Computed values

[HSE06] Hf2GaAl3 (space group R-3m), neutral Al-on-Hf antisite, 24-atom cell: density of states within about 0.4 eV of the Fermi level = 0.298 states/eV per atom
[GGA-PBEsol] Lu2Ge2O7 (space group C2/m): volume = 13.6 Å³ per atom [experiment: Lu2Ge2O7 (P41212): volume = 12.57 Å³/atom (diffraction)]
[r²SCAN] RuCo4NiCu2 (space group Immm): density of states within about 0.4 eV of the Fermi level = 0.866 states/eV per atom, spin polarisation near the Fermi level = -54.00 %, largest spin moment on one atom = 1.980 μB
[HSE06] pyrite-type SiN2, Zn_Si defect, on 1 of 16 sublattice sites: substitution energy = 6.53 eV
[GGA-PBEsol] monoclinic BaMnAs2O8 (space group No. 12), neutral V_O defect (site 1 of 3), 36-atom supercell (remark: not the ground state): theoretical widest gap near the Fermi level = 1.010 eV, theoretical gap between filled and empty levels = 1.010 eV
[GGA-PBEsol] rhombohedral LaNiCu2 (space group No. 160), neutral Cu_Ni defect, 32-atom supercell: density of states within about 0.4 eV of the Fermi level = 0.588 states/eV per atom
[HSE06] tetragonal ordered MgSe0.5Te0.5 (110) surface (space group No. 122), 13.1 Å thick film: theoretical smallest direct gap = 3.405 eV
[vdW-DF-C09] MgTl2Cl4 (space group C2/m): hole mass (harmonic mean over directions) = 1.183 m_e